Calculated properties

| formula | symmetry | case | method | remark | result | measured |
|---|---|---|---|---|---|---|
| HfSiC2 | P-4m2 | - | r2SCAN+rVV10 | - | calculated band gap 0.0 eV | - |
| B1 AlN | - | - | PBE | - | Poisson's ratio (Hill average) 0.168; longitudinal speed of sound in a polycrystal 11.62 km/s; transverse speed of sound in a polycrystal 7.335 km/s; elastic Debye temperature 1179 K | AlN (P63mc): Poisson's ratio 0.25 (ceramic, hot-pressed), longitudinal speed of sound 10500 m/s, or 10.5 km/s (ceramic), Debye temperature 1150 K (298 K); AlN (wurtzite, P63mc): transverse speed of sound 6333 m/s, or 6.333 km/s |
| Hf2TiSiO8 | I-4m2 | +2.4% shear strain between [110] and [001] | LAK | - | calculated smallest direct gap 4.178 eV | - |
| h-BN | P63/mmc | +1.5% biaxial strain in the (0001) plane, other dimensions held | LDA | - | energy relative to the unstrained cell 13.23 meV/atom; mean in-plane stress, positive in tension 15.85 GPa | - |
| RuCo3Si8 | R-3m | - | SevenNet-0 (machine-learned potential) | - | volume 13 Å³/atom | - |
| NbTi2C2Si | P-6m2 | - | PET-OMat-S (machine-learned potential) | - | formation energy -0.8 eV/atom | - |
| Fe5Pt3 | Im-3m | on the lattice of Fe5Co3 | PBE | - | net magnetic moment 1.8 μB/atom | - |
| body-centered cubic K | - | - | PBE | - | elastic constant C44 2.74 GPa; Poisson's ratio (Hill average) 0.346 | C44 1.88 GPa (cubic, single crystal, 295 K), Poisson's ratio 0.35 (bcc) |
| CaZrPd6Si4 | P6/mmm | - | PBE | - | volume 17 Å³/atom | - |
| Ba3TaZr2O9 | P4/mmm | - | LAK | doubtful | density of states within about 0.4 eV of the Fermi level 0.157 states/eV per atom | - |
| GaAl2N3 | Immm | - | LDA | - | volume 8 Å³/atom | - |
| TiSiO4 | C2/m | +3% uniaxial strain along [010], other dimensions held | PBEsol | - | mean electron effective mass 1.26 m_e | - |
| InSc4N5 | R3m | - | LDA | - | calculated smallest direct gap 1.771 eV | - |
| MgZnO2 | Pmm2 | Pmm2 order | PBEsol | - | energy relative to the Pm order 4.451 meV/atom | - |
| pyrochlore Pb2Nb2O7 | - | -0.8% biaxial strain in the (001) plane | PBE | - | energy relative to the unstrained cell 1.597 meV/atom; mean in-plane stress, positive in tension -2.031 GPa | - |
| Ag2NiCrF7 | Imma | - | PBE+U | - | net magnetic moment 0.5 μB/atom | - |
| Ba2SnTiO6 | R-3m | on the lattice of Pb2SnTiO6 | PBE | without LO-TO splitting | highest zone-center phonon frequency 739 cm-1 | - |
| 3C-SiC | - | - | GFN1-xTB (tight binding) | - | energy relative to the P3m1 structure -489.7 meV/atom | - |
| Ti3Sb | Pm-3n | -3% uniaxial strain along [110], other dimensions held | PBE | - | density of states within about 0.2 eV of the Fermi level 1.628 states/eV per atom; energy relative to the unstrained cell 7.978 meV/atom; uniaxial stress, positive in tension -5.239 GPa | - |
| TaTiO4 | P-421m | on the lattice of TaNbO4 | LDA | - | net magnetic moment 0.0 μB/atom | - |
| KLi6VO6 | R-3m | - | PBE+U | - | net magnetic moment 0.0 μB/atom | - |
| hcp Ag | - | -1.2% biaxial strain in the (10-10) plane | optB88-vdW | - | volume 17 Å³/atom | unstrained Ag (P63/mmc): volume 17.81 Å³/atom (diffraction) |
| LaAg2 | P6/mmm | - | r2SCAN | without LO-TO splitting | highest zone-center phonon frequency 149 cm-1 | - |
| RhAl | R-3m | - | PBE | - | formation energy -0.7 eV/atom | RhAl (Pm-3m): formation enthalpy -212.7 kJ/mol (powder, direct synthesis calorimetry) |
| Cd3S2Se | P3m1 | +1.5% biaxial strain in the (0001) plane, other dimensions held | Stillinger-Weber (force field) | - | energy relative to the unstrained cell 5.146 meV/atom; mean in-plane stress, positive in tension 2.074 GPa | - |
| SrAgMnAs2 | I-4m2 | - | r2SCAN | - | formation energy -0.7 eV/atom | - |
| Pd | Fm-3m | - | PBE | - | elastic constant C44 63.81 GPa | C44 71.7 GPa (single crystal, 300 K, adiabatic) |
| Al6P5As | C222 | - | GFN1-xTB (tight binding) | without LO-TO splitting | highest zone-center phonon frequency 403 cm-1 | - |
| Zr2S3Se | - | sheet | LDA (VWN) | doubtful | mean electron effective mass 1.39 m_e | - |
| ZrTiSe4 | I-4m2 | - | revPBE | - | density of states within about 0.2 eV of the Fermi level 0.245 states/eV per atom | - |
| InS | - | sheet, +1.5% uniaxial strain in its plane, at right angles to a shortest lattice vector | PBEsol | - | mean electron effective mass 0.23 m_e | - |
| Pt8PI | P-4 | - | PBE | - | density 16.91 g/cm³; mean distance to the nearest neighbour 2.437 Å; lattice constant a 5.361 Å; lattice constant c 5.872 Å; mean distance from the Pt site to its first shell of neighbours 2.414 Å | - |